Simulation summary

| compound | symmetry | system | theory | remark | result | lab value |
|---|---|---|---|---|---|---|
| La2YbSb4 | P-4m2, #115 | - | the free ion's multiplets | - | μ_eff (free f ion, 300 K) 0.00 μB | - |
| Sr2NiFeO6 | Fm-3m, #225 | - | r2SCAN+U | - | magnetization M 0.47 μ_B/atom | SrFe0.5Ni0.5O3 (alloy, Pm-3m): saturation moment per atom 0.36 μB (5 K, SQUID magnetometry) |
| In2HfI6 | P-31m, #162 | - | DFT-LDA | - | mass density 5.63 g/cm3 | - |
| FeCl3 (ferric chloride) | Imm2, #44 | - | r2SCAN+U+rVV10 | - | calculated band gap 2.42 eV | - |
| Cd2Mn3O8 | C2/m, #12 | - | r2SCAN+U | the magnetic order is undecided | maximum on-site magnetic moment 2.67 μB; magnetization 0.72 T; lowest energy among non-FM spin configurations, referenced to FM 0.0 meV per magnetic atom | - |
| PtGeS | Pca21, #29 | - | r2SCAN+rVV10 | - | shear modulus G 88 GPa; Young's modulus E 222 GPa | - |
| EuVO3 | Pnma | - | r2SCAN meta-GGA | - | maximum on-site magnetic moment 6.43 μB; magnetization 0.00 T; abs(P(E_F)) 0.0 %; lowest energy among non-FM spin configurations, referenced to FM -6 meV per magnetic atom | - |
| PbS (lead sulfide) | R3m, #160 | - | r2SCAN meta-GGA | - | mass density 3.43 g/cm3; energy relative to the most stable decomposition products 151 meV/atom; E_coh per atom 3.40 eV atom⁻¹ | PbS (Fm-3m): cohesive energy 2.95 eV per atom (heats of formation); PbS (galena, Fm-3m): density 7.58 g/cm³ (specific gravity) |
| ordered Zr1.5Ti0.5Pt | Fd-3m, #227 | - | r2SCAN meta-GGA | - | magnetization M 0.00 μ_B/atom | - |
| Ba2YAuO4 | P4/mmm, #123 | - | HSE06 hybrid DFT | - | calculated band gap 3.01 eV | - |
| K2ZnPdF6 | Fm-3m, #225 | - | r2SCAN meta-GGA | - | mass density 4.19 g/cm3; energy relative to the most stable decomposition products 17 meV/atom; E_coh per atom 3.72 eV atom⁻¹ | - |
| montroydite (mercuric oxide) | Pnma, #62 | - | r2SCAN meta-GGA | - | electronic part of the relative permittivity at the r²SCAN level 5.33 | - |
| NiCr2SiO6 | P-1, #2 | - | r2SCAN+U | - | E_f -2.25 eV atom⁻¹ | - |
| CrB2O4 | P21/c | double counting: following, kelvin: 600 | PBEsol+DMFT at 600 K, paramagnetic | - | largest long-time local moment (z component, paramagnetic DMFT) 3.9 μB; largest single-axis instantaneous local moment from dynamical mean-field theory 3.98 μB | - |
| paramontroseite VO2 | Pnma | double counting: following, kelvin: 300 | PBEsol+DMFT at 300 K | - | share of the density of states projected onto magnetic ions at the poorer gap edge in dynamical mean-field theory (0 if there is no gap or a wide band sets it) 0.0 % | - |
| Cs2HgZnF6 | P-6m2 | - | DD-r2SCANH with spin-orbit coupling | - | calculated band gap 6.90 eV | - |
| Li3N (lithium nitride) | Pm-3m, #221 | - | r2SCAN meta-GGA | - | mass density 1.00 g/cm3; energy relative to the most stable decomposition products 8 meV/atom; E_coh per atom 2.82 eV atom⁻¹ | Li3N (phase not stated): density 1.27 g/cm³ (hexagonal) |
| ZnBe3Se4 | P-43m, #215 | - | r2SCAN+rVV10 | - | magnetization M 0.00 μ_B/atom | - |
| Mn3Co2Si3 | P63/mcm, #193 | - | r2SCAN+rVV10 | - | E_f -0.40 eV atom⁻¹ | - |
| CuGeO3 | P2/m | - | r2SCAN meta-GGA | - | maximum on-site magnetic moment 0.65 μB; magnetization 0.00 T; lowest energy among non-FM spin configurations, referenced to FM -4 meV per magnetic atom | - |
| KHg2(SO3)Cl3 | Cmc21, #36 | - | r2SCAN+rVV10 | - | mass density 4.93 g/cm3; energy relative to the most stable decomposition products 55 meV/atom; E_coh per atom 3.07 eV atom⁻¹ | - |
| La2SnS4 | I-42d, #122 | - | r2SCAN+rVV10 | - | magnetization M 0.00 μ_B/atom | - |
| RbLuOF2 | Pmma | no spin | r2SCAN+rVV10 | - | mass density 6.32 g/cm3; E_coh per atom 5.60 eV atom⁻¹ | - |
| CsRbSe | F-43m, #216 | - | DFT (PBE) | - | calculated min. direct gap 2.17 eV | - |
| double perovskite Ba2EuSbO6 | - | - | the Hubbard-I limit (on PBEsol, with multiplets scaled to measurement) | - | charge transfer energy Δ_CT from the occupied bands to the 4f shell 3.4 eV; lanthanide valence in the Hubbard-I approximation 3 | - |
| LiBe2BO4 | I-42m, #121 | - | r2SCAN meta-GGA | - | magnetization M 0.00 μ_B/atom | - |
| NiO (nickel oxide) | P63/mmc, #194 | - | r2SCAN+U | - | maximum altermagnetic spin splitting 0.15 eV; energy gain of the most stable altermagnetic configuration over the lowest non-altermagnetic one 24.8 meV per magnetic atom | - |
| Li7GaSi2 | R-3m, #166 | - | the RPA on formation and cohesion (on PBEsol's orbitals) | - | cohesive energy in the random-phase approximation 2.45 eV atom⁻¹; ACFDT-RPA formation energy -0.29 eV atom⁻¹ | - |
| BaIn | Cmcm, #63 | - | r2SCAN meta-GGA | - | mass density 5.74 g/cm3; energy relative to the most stable decomposition products -43 meV/atom; E_coh per atom 2.80 eV atom⁻¹; DOS at E_F 0.27 per eV per atom | - |
| CaMgNi3Si | R3m, #160 | - | DFT (PBE) | - | atomic volume 14.6 Å^3/atom | - |
| PdVF6 | P-1, #2 | - | r2SCAN+U | - | magnetization M 0.00 μ_B/atom | - |
| CuNi(TeO3)2 | P21/c, #14 | - | r2SCAN+U | - | maximum altermagnetic spin splitting 0.22 eV; mean altermagnetic band splitting 0.037 eV; energy gain of the most stable altermagnetic configuration over the lowest non-altermagnetic one 0.0 meV per magnetic atom | - |